cubic barium metal (space group No. 229) | DFT-r2SCAN | B0: 9 GPa [expt.: bulk modulus = 10 GPa]
hexagonal NbP₄TaW₂ (space group No. 187) | DFT-PBEsol | B0: 232 GPa